DFT results

compound & space group & experimental value & theory & atomic volume [Å3/atom] \\
\hline
hexagonal Dy3RuPt2Sn3 & P-62m & - & r²SCAN & 21 \\
tetragonal YZrTe & I4/mmm & - & r²SCAN+rVV10 & 25 \\
Rb2CuHS2 & P21/m & - & r²SCAN+rVV10 & 27 \\
K6Gd4O9 & C2/m & - & r²SCAN & 17 \\
orthorhombic Th3CN2 & Immm & - & GGA-PBE & 18 \\
tetragonal Er4Ni2CdSn & I4/mcm & - & r²SCAN & 23 \\
orthorhombic KPbBiF6 & Cmcm & - & r²SCANh & 17 \\
cubic ZrNi4Ir & F-43m & - & GGA-PBE & 13 \\
orthorhombic BaLaAl & Cmcm & - & GGA-PBE & 40 \\
monoclinic NbSe2Cl2 & C2/m & NbSe2Cl2 (P-1): volume 23.68 Å³/atom (diffraction) & HSE06+D3 & 22 \\
triclinic NaBa2CaH7 & P1 & - & r²SCAN & 17 \\
rhombohedral YAlO3 (yttrium orthoaluminate) & R-3c & YAlO3 (P63/mmc): volume 12.34 Å³/atom (diffraction) & r²SCAN+rVV10 & 10 \\
monoclinic PbCu2SiS4 & Cc & - & r²SCAN & 21 \\
hexagonal Rh6PbGe4 & P-6m2 & - & r²SCAN & 16 \\
monoclinic Au2ZrBr6 & C2/m & - & r²SCAN+rVV10 & 30 \\
rhombohedral BaBe3O4 & R3 & - & r²SCAN & 11 \\
monoclinic Pd2Pt2In & C2/m & - & r²SCAN & 16 \\
hexagonal close-packed lead & - & volume 29.31 Å³/atom (diffraction) & GGA-PBE & 32 \\
trigonal K3IrCl6 & P-31c & - & r²SCAN & 31 \\
HoAl3C3 & P63/mmc & - & r²SCAN & 12 \\
hexagonal Pt6Pb4P & P-6m2 & - & r²SCAN & 21 \\
orthorhombic ThSb2Te & Cmcm & - & r²SCAN+rVV10 & 31 \\
orthorhombic CaAu2 & Imma & volume 21.88 Å³/atom (diffraction) & r²SCAN+rVV10 & 22 \\
tetragonal MgTi2Rh & P4/nmm & - & r²SCAN & 17 \\
1T-germanium ditelluride & P-3m1 & - & r²SCAN+rVV10 & 28 \\
monoclinic AuPo & C2/m & - & r²SCAN+rVV10 & 27 \\
tetragonal TlCu4Se3 & P4/mmm & - & r²SCAN+rVV10 & 19 \\
tetragonal Ru2TiSb & I4/mmm & - & r²SCAN+rVV10 & 15 \\
tetragonal Ni4OsIr3 & P-4m2 & - & r²SCAN & 12 \\
Li11Ta3O12F2 & C2/m & - & r²SCAN+rVV10 & 9 \\
monoclinic La2OsSiAs & C2/m & - & r²SCAN & 23 \\
trigonal BaNiTeO6 & P312 & - & r²SCAN+U & 14 \\